According to r2SCAN+D3(BJ)-ATM, monoclinic Na2H2ClF3 [Pm, monoclinic] has a formation energy per atom of -2.12 eV per atom.
At the HSE06 hybrid DFT level, orthorhombic Al2GaN3 [Cmc2_1, orthorhombic] shows a calculated electronic band gap of 4.79 eV. In experiments on Al2GaN3 (alloy, P63mc), the band gap is 4.87 eV (film, optical transmittance and reflectance).
At the PET-OMAD-S+D3(BJ) (machine-learned potential) level, rhombohedral copper trifluoride (CuF3) [R-3c, rhombohedral] ((10-10) in-plane biaxial strain of -1.2%) shows a strain energy per atom of 1.050 meV atom⁻¹ and a half-trace of the in-plane stress tensor (compression negative) of -1.295 GPa.
According to GGA-PBEsol, Cu2InGaSe4 [I-4] has an orientationally averaged electronic relative permittivity εr,∞ of 8.098 and an isotropically averaged refractive index n(λ → ∞) of 2.846.
According to GGA-PBEsol, tetragonal Al4Nb2La [I4/mmm, tetragonal] has a ρ(300 K) of 65.0 μΩ·cm.
According to HSE06 hybrid DFT, monoclinic Sc3K3TeSe5 [Cm, monoclinic] has a volume per atom of 27.2 Å³ per atom.
According to rev-vdW-DF2, Ti2IrSi5 [C222] (remark: doubtful: it includes the strain energy of another functional's geometry) has a formation energy per atom of -0.46 eV per atom.
According to GGA-PBEsol, cubic GaAuScLi [F-43m, cubic] (remark: without LO-TO splitting) has a highest Γ-point phonon frequency of 364 cm-1.